DFT results

r2SCAN+rVV10 run on (001) orthorhombic Tl2HfO3 surface (Pnma) finished: E_surf = 0.39 J/m²
r²SCAN run on orthorhombic YRu2B2 (Fddd) finished: magnetic moment = 0.00 Bohr magnetons per atom
DFT-LDA run on tetragonal TaSiAs (P4/nmm) finished: cell volume per atom = 15.5 Å3/atom; vs measured: volume 16.03 Å³/atom (diffraction)
r2SCAN+rVV10 run on PdO2 (C2/m) finished: K0 = 105 GPa